Calculated properties

Task: estimate the PET-OMat, harmonic, on a structure that the potential relaxed and DFT didn't result for BaGdO (P4/nmm, tetragonal).
Answer: MLIP-predicted lowest ω_opt(Γ) (< 0 if imaginary) 9 cm^-1, highest zone-centre mode wavenumber from an ML force field neglecting LO/TO splitting 425 cm^-1, minimum phonon frequency over cell-doubling q-points with a machine-learned interatomic potential (negative values denote imaginary frequencies) 4 cm^-1, most negative phonon frequency (MLIP, 0 if no imaginary modes) 0 cm^-1, MLIP maximum phonon frequency 497 cm^-1 and average phonon frequency from a machine-learning interatomic potential 168 cm^-1

Q: What does DFT-r2SCAN give for FeInSn2 (P-3m1, trigonal) (no spin)?
A: The average volume per atom is 21 Å³ per atom.

Q: What does r²SCAN+U give for LaMnRhO4 (P4/nmm, tetragonal)?
A: The average volume per atom is 13 Å³ per atom.

Q: What does DFT-r2SCAN give for BaHfAl (Cmcm, orthorhombic)?
A: The magnetization M is 0.0 Bohr magnetons per atom.

Task: estimate the DFT-r2SCAN result for the (331) facet of C15 YNi2 (no spin).
Answer: electron work function 3.3 eV

Task: estimate the DFT-r2SCAN result for Mn2TiSn (Fm-3m, cubic).
Answer: magnetization M 1.3 Bohr magnetons per atom

Q: What does DFT-r2SCAN give for Ba2PF (Pbca, orthorhombic)?
A: The E_f is -2.3 eV per atom.

Q: What does r²SCAN+U give for columbite-type nickel(II) metavanadate (Pbcn, orthorhombic)?
A: The average volume per atom is 10 Å³ per atom.
Experimentally, NiV2O6 (P-1) has a volume of 10.88 Å³/atom (diffraction).

Task: estimate the r²SCAN+rVV10 result for PH4Br (P4/nmm).
Answer: E_f -0.2 eV per atom
Experimentally, PH4Br (P4/nmm) has a formation enthalpy of -127.6 kJ/mol (298 K).

Q: What does HSE06+D3 give for Au2O3Se3S (P21/m, monoclinic)?
A: The theoretical band-gap energy is 1.6 eV.

Task: estimate the DFT-r2SCAN result for CaAuGaO4 (P212121, orthorhombic).
Answer: average volume per atom 13 Å³ per atom

Task: estimate the DFT-r2SCAN result for L21 Ru2TiSn.
Answer: shear modulus μ 123 GPa and E 312 GPa

Q: What does r²SCAN+rVV10 give for Rb5S4F (I4/mcm, tetragonal)?
A: The E_f is -1.4 eV per atom.

Q: What does DFT-r2SCAN give for Mn2IrPd2 (Cmmm, orthorhombic) (remark: the magnetic order is undecided)?
A: The largest atom-resolved magnetic moment is 3.85 Bohr magnetons, the volume magnetization μ_0M is 0.09 T, the magnitude of the spin polarization at the Fermi level is 13 % and the FM stabilisation energy against the most favourable competing order is -211 meV per magnetic atom.

Q: What does DFT-r2SCAN give for the (102) facet of GdRuO4 (P-1, triclinic)?
A: The E_vac − E_VBM is 5.8 eV.

Q: What does DFT-r2SCAN give for La2GdO4 (P-3m1)?
A: The magnetization M is 0.0 Bohr magnetons per atom.

Q: What does DFT-r2SCAN give for MgHf (P4/nmm, tetragonal) (no spin)?
A: The E_f is 0.0 eV per atom.

Q: What does DFT-r2SCAN give for La2ZrO5 (Pmmn, orthorhombic)?
A: The average volume per atom is 16 Å³ per atom.

Task: estimate the r²SCAN+rVV10 result for WSe5 (P1).
Answer: E_f -0.3 eV per atom

Q: What does DFT-r2SCAN give for TiTa3Mn8 (P3m1)?
A: The E_f is -0.1 eV per atom.

Task: estimate the DFT (LDA) result for CoPd7Ga4 (Pm).
Answer: shear modulus μ 61 GPa and E 165 GPa

Task: estimate the diffusion Monte Carlo on cohesion (with LDA's fixed nodes, against r²SCAN) result for MgZrO3 (magnesium zirconium trioxide) (R3c, rhombohedral).
Answer: DMC correction to the cohesive energy 0.06 eV per atom

Task: estimate the DFT-r2SCAN result for the (10-2) facet of GaAsSe (Pm, monoclinic) (remark: perhaps lowered by a distortion).
Answer: surface energy 0.4 J m⁻²

Task: estimate the AFQMC on cohesion (with the RPA's size correction) result for MoB2O6 (Cm, monoclinic).
Answer: auxiliary-field QMC cohesive energy E_coh 6.09 eV per atom and relative correlation contribution to the cohesive energy 40 %

Task: estimate the r²SCAN+rVV10 result for Sb3S4 (P21/m, monoclinic).
Answer: E_f -0.3 eV per atom

Q: What does DFT-HSE06 give for BaSr2Tc3O9 (I4/mmm, tetragonal)?
A: The magnetization M is 0.0 Bohr magnetons per atom.

Q: What does a test of r²SCAN+U's magnetic order (no splitting calculated) give for V2MoO6 (P21/c) (remark: not an altermagnet)?
A: The HSE06 mean altermagnetic band splitting is 0.000 eV.

Task: estimate the DFT-r2SCAN result for Nb2VMn3 (R-3m, rhombohedral).
Answer: E_f -0.1 eV per atom

Q: What does r²SCAN+rVV10 give for Pd2SnRuTe6 (P21/m)?
A: The volumetric mass density is 8.10 g/cc, the energy above the convex hull of competing phases is 31 meV atom⁻¹, the cohesive energy (E_coh) is 3.76 eV per atom and the DOS at E_F is 0.31 per eV per atom.

Task: estimate the DFT-r2SCAN result for CaGa (Cmcm, orthorhombic) (no spin).
Answer: E_f -0.5 eV per atom

Q: What does DFT-r2SCAN give for Cu3ScO6 (P-3m1)?
A: The volumetric mass density is 5.05 g/cc and the cohesive energy (E_coh) is 4.60 eV per atom.

Q: What does DFT-r2SCAN give for V4PtGa3 (P-4m2, tetragonal)?
A: The volumetric mass density is 8.85 g/cc, the energy above the convex hull of competing phases is 60 meV atom⁻¹, the cohesive energy (E_coh) is 4.50 eV per atom and the DOS at E_F is 0.62 per eV per atom.